Simulation summary

| compound | symmetry | case | method | remark | formation energy per atom [eV/atom] | observed |
|---|---|---|---|---|---|---|
| In$_{6}$GaP$_{5}$As$_{2}$ | I4mm | - | PBEsol | - | -0.02 | - |
| Na$_{2}$AgScF$_{6}$ | Fm$\bar{3}$m | - | PET-MAD-S 1.6 (machine-learned potential) | - | -2.98 | - |
| LaCu$_{2}$ | P6/mmm | - | PET-MAD-S 1.6 (machine-learned potential) | - | -0.20 | - |
| rhombohedral perovskite KNbO$_{3}$ | - | relaxed from R3m | PBE | - | -2.56 | KNbO3 (orthorhombic perovskite, Amm2): formation enthalpy = -1336 kJ/mol (powder, 298 K, oxide melt solution calorimetry with thermochemical cycle) |
| C$_{5}$Ge$_{2}$Si$_{5}$ | Pmm2 | - | PET-MAD-S 1.6 (machine-learned potential) | - | 0.37 | - |
| cubic AlBiO$_{3}$ | - | - | PBE | - | -1.97 | - |
| YCr6Ga4Al2 | Immm | - | PBE | - | -0.11 | - |
| MgZnO2 | P3m1 | - | PBEsol | - | -2.06 | - |
| La$_{2}$YNbO$_{7}$ | Ama2 | - | PBE | doubtful: it includes the strain energy of another functional's geometry | -3.26 | - |
| KBiZr2O6 | Pmm2 | - | MACE-MPA-0 (machine-learned potential) | - | -2.72 | - |
| Ge$_{2}$SiN$_{4}$ | Imma | - | PET-OMat-S (machine-learned potential) | - | -0.34 | - |
| NbTi$_{3}$Si$_{4}$ | Pmmm | - | PW91 | doubtful: it includes the strain energy of another functional's geometry | -0.45 | - |
| Mg$_{6}$As$_{2}$BiSb | Aem2 | - | PBE | - | -0.43 | - |
| Ga4PSb3 | Pmm2 | - | PBE | - | -0.19 | - |
| Eu2OTe | R-3m | - | PBE | - | -2.02 | - |
| MgCu3S2Se2 | P3m1 | - | PBEsol | - | -0.42 | - |